Simulation summary

* InAl4P4N in Imm2: SevenNet-l3i5 (machine-learned potential) polycrystalline shear modulus in the Voigt-Reuss-Hill approximation 39.79 GPa, VRH Young's modulus 104.1 GPa, Poisson's ratio from the Hill-averaged bulk and shear moduli 0.308, estimated Vickers hardness (empirical correlation) 6.009 GPa, longitudinal wave velocity of the polycrystalline aggregate 6.813 km s⁻¹, polycrystalline transverse sound velocity 3.590 km s⁻¹
* Ba3SrRh2O9 in P-3m1, 6 GPa: TASK DOS within ~0.4 eV of EF 0.289 states/eV per atom, spin polarisation near the Fermi level -90.41 %, largest local spin magnetic moment μ_spin 1.170 Bohr magnetons
* Mg2SnCdSe4 in C2/m: DFT-LDA (remark: doubtful: it includes the strain energy of another functional's geometry) heat of formation -0.83 eV atom⁻¹
* Co2Pt in Cmcm, all spins aligned parallel: HSE largest local spin magnetic moment μ_spin 2.267 Bohr magnetons
* Pt3O8 in R-3, (0001) in-plane biaxial strain of -1%: TM volume 10.4 Å3/atom
* TiRh4Zn2Ge in P4/mmm, P4/mmm-ordered, unlike-pair fraction 100%: GGA-PBEsol calculated bandgap energy 0.00 eV
* BaFeTeO6 in P312: mBEEF volume 14.6 Å3/atom
* Nb5Ge3 in I4/mcm, 5 GPa: r²SCAN calculated bandgap energy 0.00 eV [measured: Nb5Ge3 (I4/mcm) at ambient pressure: band gap 0 eV (a metal, no gap)]
* NiRu6Al in P4/mmm, using the NiCu6Al cell parameters: r²SCAN DOS within ~0.2 eV of EF 1.047 states/eV per atom, polycrystalline shear modulus in the Voigt-Reuss-Hill approximation 159.4 GPa, VRH Young's modulus 433.1 GPa, stiffness matrix element C11 633.1 GPa, stiffness matrix element C12 393.2 GPa, stiffness matrix element C13 479.1 GPa
* Ag7Al in I4/mmm: EAM (force field) volume 17.0 Å3/atom
* CaNiO in P42/mmc: GGA-PBEsol bulk modulus 107 GPa
* fluorite-type PtAl2 in Fm-3m, +2% uniaxial strain along [111]: DFT-LDA volume 17.1 Å3/atom [measured: unstrained PtAl2 (Fm-3m): volume 17.20 Å³/atom (diffraction)]
* V3C in Pnma: GGA-PBEsol bulk modulus 250 GPa
* CrSiO3 in Pmma, ↑↑↓: HSE net magnetization 0.27 μB/atom
* MgPtSn in F-43m: MACE-MPA-0 (machine-learned potential) volume 21.5 Å3/atom
* Re4Fe2CoNi3 in P4mm: GGA-PBEsol heat of formation 0.19 eV atom⁻¹
* NbW2Re4 in I4mm: GGA-PBEsol volume 15.3 Å3/atom
* Rb4HfO4 in I-42m: SevenNet-0+D3(BJ) (machine-learned potential) softest optical mode frequency at q = 0 (negative if unstable) 24.08 1/cm
* Ni2AgAl3 in P3m1: mBEEF calculated bandgap energy 0.00 eV
* RbSbSeTe in R3m: r²SCAN calculated bandgap energy 1.02 eV
* MgVRh2 in Fm-3m: GGA-PBEsol stiffness matrix element C12 181.7 GPa, stiffness matrix element C44 76.07 GPa, largest local spin magnetic moment μ_spin 0.458 Bohr magnetons, Poisson's ratio from the Hill-averaged bulk and shear moduli 0.402, longitudinal wave velocity of the polycrystalline aggregate 5.378 km s⁻¹, polycrystalline transverse sound velocity 2.175 km s⁻¹
* MoCrGaC in P-3m1: GGA-PBEsol stiffness matrix element C33 344.7 GPa, stiffness matrix element C44 138.3 GPa, Poisson's ratio from the Hill-averaged bulk and shear moduli 0.271, longitudinal wave velocity of the polycrystalline aggregate 6.497 km s⁻¹, polycrystalline transverse sound velocity 3.640 km s⁻¹, θD from the mean sound velocity 528.7 K
* Ni5Sn2 in P4/mmm: GGA-PBEsol bulk modulus 161 GPa
* Pt3Mn4 in R3: PET-OMat-S (machine-learned potential) (remark: not the ground state) bulk modulus 247 GPa